Simulation summary

At the r²SCAN level, MgGaRhO4 (Imma) (remark: without LO-TO splitting) shows a highest zone-center phonon frequency of 704 cm-1.
At the r2SCAN+rVV10 level, SnF4 (I4/mmm) (remark: without LO-TO splitting) shows a highest zone-center phonon frequency of 676 cm-1.
At the r²SCAN level, RhAs (Pnma) (remark: without LO-TO splitting) shows a highest zone-center phonon frequency of 265 cm-1.
According to r2SCAN+U, double perovskite NiMnSc2O6 (remark: without LO-TO splitting) has a highest zone-center phonon frequency of 672 cm-1.
Experiment gives AgInTe2 (I-42d) a highest zone-centre phonon of 168 cm⁻¹ (far-infrared reflectivity). According to r2SCAN+rVV10, AgInTe2 (Pna21) (remark: without LO-TO splitting) has a highest zone-center phonon frequency of 173 cm-1.
According to PBEsol+U, CrW2Se2S4 (R3m) (remark: without LO-TO splitting) has a highest zone-center phonon frequency of 407 cm-1.
According to r²SCAN, Sr2Cu2HfS5 (C2/m) (remark: without LO-TO splitting) has a highest zone-center phonon frequency of 337 cm-1.
At the r²SCAN level, Ag2PdPt3S8 (P2/m) (remark: without LO-TO splitting) shows a highest zone-center phonon frequency of 379 cm-1.